Calculated properties

Hf2ZrTiN4 (P2/m) by PET-OMAD-S (machine-learned potential) -> bulk modulus K 237 GPa
GaAl7P8 (Pm) by GFN1-xTB (tight binding) -> bulk modulus K 66 GPa
Ta2YLaO8 (C2, monoclinic) by r2SCAN -> bulk modulus K 150 GPa
Cd4AsPCl2 (P1) by PET-OMat-S+D3(BJ) (machine-learned potential) -> bulk modulus K 20 GPa
Al7As3Sb4 (Cm, monoclinic) by PET-OMAD-S (machine-learned potential) -> bulk modulus K 56 GPa
fluorite-type CuAl2 (Fm-3m, cubic) by PET-OMat-S (machine-learned potential) -> bulk modulus K 95 GPa; vs measured: CuAl2 (I4/mcm): bulk modulus = 117 GPa (powder, equation of state fit)
NaBiTi2O6 (NBT) (P4/mmm, tetragonal) by PBEsol -> bulk modulus K 190 GPa
TaPd3 (I4/mmm, tetragonal), same cell size and shape as Pd3Cu by EAM (force field) -> bulk modulus K 362 GPa
LaPb3 (Pm-3m) by PBE -> bulk modulus K 44 GPa
NiPtZr2Si4 (Pm, monoclinic) by PET-OMat-S (machine-learned potential) -> bulk modulus K 145 GPa
Ni5Pd (P-6m2, hexagonal) by SevenNet-l3i5 (machine-learned potential) -> bulk modulus K 222 GPa
HfNb3O8 (Immm) by MACE-MPA-0 (machine-learned potential) -> bulk modulus K 224 GPa
BiInTe (P3m1, trigonal) by PET-OMAD-S (machine-learned potential) -> bulk modulus K 41 GPa
GaYN2 (P3m1, trigonal) by PBE -> bulk modulus K 118 GPa
ordered Sn0.5Ge0.5Se (Pm, monoclinic) by LDA -> bulk modulus K 50 GPa
WSiC2 (P3m1, trigonal) by PET-OMat-S (machine-learned potential) -> bulk modulus K 217 GPa
fluorite-type platinum dialuminide (Fm-3m, cubic), same cell size and shape as PtGa2 by PBEsol -> bulk modulus K 130 GPa
fcc gold by PBE -> bulk modulus K 141 GPa; vs measured: bulk modulus = 173.5 GPa (fcc, 298 K)
Li2AgCl3 (C2/m) by SevenNet-0+D3(BJ) (machine-learned potential) -> bulk modulus K 45 GPa
Ga2InP3 (P3m1, trigonal) by r2SCAN -> bulk modulus K 81 GPa
PbMgLi2Ge2 (R3m, rhombohedral) by PET-OMat-S (machine-learned potential) -> bulk modulus K 37 GPa
rock-salt lead sulphide by r2SCAN -> bulk modulus K 61 GPa; vs measured: bulk modulus = 58.6 GPa (galena, single crystal, 298 K, adiabatic)
InGaAsBi (Pmm2, orthorhombic) by PET-OMat-S (machine-learned potential) -> bulk modulus K 40 GPa
TiSnPb2O6 (P4mm, tetragonal) by PBE -> bulk modulus K 85 GPa